1. In2S3 (R-3m), on the lattice of Sb2S3: PBE+D3(BJ) (remark: without LO-TO splitting) maximum zone-center phonon frequency (no LO-TO splitting) 274 cm⁻¹ [experiment: unstrained In2S3 (beta, I41/amd): highest zone-centre phonon 368 cm⁻¹ (300 K, Raman)]